First-principles data

We ran r²SCAN+rVV10 on the (100) surface of HfTl$_2$O$_3$ (Cmcm) and found that its surface energy γ is 0.5 J/m2.

When Ga3AlO6 (R-3) is calculated with r2SCAN, the ΔH$_f$ is -2.4 eV/atom.

When MgLaKTeO$_6$ (P2$_1$/m) is calculated with HSEsol, the net magnetization is 0.0 μB/atom.

We ran r2SCAN on the (001) surface of NbN (Fm-3m) and found that its surface energy γ is 1.2 J/m2.

We ran r2SCAN on La2AgPO2 (P3m1) and found that its V/N is 20 Å³/atom.

We ran r2SCAN on ZrNbSi2SbSe (P4/nmm) and found that its area-averaged γ of the equilibrium crystal shape (ECS) is 0.52 J/m2, its relative area of the most exposed facet family in the Wulff construction is 76 %, its flatness of the minimum-surface-energy crystal shape is 6.32, its Wulff shape elongation is 1, its sphericity Ψ of the equilibrium particle shape is 0.56 and its nanoparticle formation energy (size 5 nm) is -0.695 eV/atom.

When Bi$_2$PbO$_4$ (R-3m) is calculated with HSE06, the computed band-gap energy is 3.0 eV.

We ran r2SCAN on SnAlGaMgN$_4$ (P-42$_1$c) and found that its ΔH$_f$ is -0.7 eV/atom.

We ran HSE06 on Al$_2$Cu$_2$Ca$_3$O$_5$S$_2$ (I4/mmm) and found that its computed band-gap energy is 3.2 eV.

We ran r²SCAN+rVV10 on Hf$_3$Sc$_4$S$_{12}$ (C2/m) and found that its shear modulus is 28 GPa and its elastic modulus (E) is 68 GPa.

We ran r2SCAN on TaZr$_2$LiN$_4$ (P4/mmm) and found that its shear modulus is 188 GPa and its elastic modulus (E) is 457 GPa.

We ran r²SCAN+rVV10 on SnHg$_2$SiAs$_4$ (I-4) and found that its net magnetization is 0.0 μB/atom.

We ran r2SCAN on MnHf (Pm-3m) and found that its V/N is 18 Å³/atom.

We ran r2SCAN on AuBe5-type Ni$_5$Zr (F-43m) and found that its shear modulus is 98 GPa and its elastic modulus (E) is 252 GPa. Experimentally, Ni5Zr (F-43m) has a Young's modulus of 250.2 GPa (polycrystal, film, nanoindentation).

When the (102) surface of famatinite Cu3SbS4 (I-42m) is calculated with r2SCAN (remark: on (102), next to S), the r²SCAN co-adsorption energy of adjacent H$_2$ fragments is -0.45 eV.

We ran r²SCAN+rVV10 on SnGe$_6$ (R-3) and found that its V/N is 24 Å³/atom.